formula	space group	case	experiment	functional	result
ScIn₃O₆	R32, rhombohedral	R32 chemical order, 38% hetero-pairs	-	PBE	calculated electronic band gap 2.0 eV
ε-Cu₃Sn	Pmmn, orthorhombic	-	volume = 14.05 Å³/atom (diffraction)	PBEsol	V/N 14 Å3/atom